{"compound": "tetragonal Ti2TaCo9", "space_group": "#123", "method": "SCAN", "heat of formation [eV/atom]": -0.15}
{"compound": "triclinic Ba2SrSi6", "space_group": "#2", "system": "neutral interstitial Sr, supercell size: 36 atoms, reference: pure elements", "method": "MACE-MPA-0 (machine-learned potential)", "formation energy [eV]": 2.95}
{"compound": "B1 InN", "method": "PBE+SOC", "mean density of states in a window of roughly ±0.2 eV centred on EF [states/eV per atom]": 0.015}
{"compound": "(110)-oriented tetragonal Mo2Cr surface", "space_group": "#139", "system": "film thickness 10.9 Å", "method": "WC", "remark": "doubtful: it includes the strain energy of another functional's geometry", "specific surface energy [J/m²]": 3.04}
{"compound": "tetragonal TiRuO4", "space_group": "#113", "method": "r2SCAN", "heat of formation [eV/atom]": -2.23}
{"compound": "cubic CoP3", "space_group": "#204", "method": "SCAN", "remark": "doubtful", "mean density of states in a window of roughly ±0.4 eV centred on EF [states/eV per atom]": 0.033}
{"compound": "(001)-oriented monoclinic RuCo5 surface", "space_group": "#10", "system": "film thickness 18.6 Å", "method": "r2SCAN", "vacuum work function [eV]": 5.08}
{"compound": "tetragonal SnSi3", "space_group": "#115", "system": "Bi at the Sn position, 1/8 substitution", "method": "PET-MAD-S 1.6 (machine-learned potential)", "energy of substitution [eV]": 0.89}
{"compound": "trigonal Sr6In12PbAs11", "space_group": "#157", "method": "PBEsol", "remark": "doubtful", "maximum site-projected spin moment [μ_B]": 0.040}
{"compound": "HfVS4", "space_group": "P2/m", "method": "PBE", "net spin moment [Bohr magnetons per atom]": 0.17}
{"compound": "TiS3", "system": "nanosheet", "method": "PBE", "avg. NN distance rNN [angstrom]": 2.261, "geometric thickness (center to center of the outermost atoms) [angstrom]": 5.696, "length of lattice vector a [angstrom]": 3.420, "b [angstrom]": 5.020, "avg. distance from Ti to its 8 NNs [angstrom]": 2.534}
{"compound": "trigonal Ga2PAs", "space_group": "#156", "method": "mBJ", "calculated largest energy gap near the Fermi level [eV]": 1.837, "calculated HOMO-LUMO gap [eV]": 1.837, "experimental value": "Ga2PAs (alloy, F-43m): band gap 2.0 eV (300 K)"}
{"compound": "monoclinic HfTi2NbN4", "space_group": "#12", "method": "r2SCAN", "mean density of states in a window of roughly ±0.4 eV centred on EF [states/eV per atom]": 0.384}
{"compound": "CdI2-type HfSe2", "method": "LAK", "calculated band gap [eV]": 0.75, "experimental value": "band gap 1.1 eV"}
{"compound": "(010)-oriented brookite TiO2 surface", "space_group": "#61", "system": "film thickness 13.9 Å", "method": "HSE06", "calculated lowest direct band-gap energy E_dir [eV]": 3.786, "experimental value": "bulk TiO2 (brookite, Pbca): band gap 3.0 eV"}
{"compound": "orthorhombic CuGaSTe", "space_group": "#24", "method": "PBE", "length of lattice vector a [angstrom]": 5.725, "b [angstrom]": 5.778, "c-axis length [angstrom]": 11.42}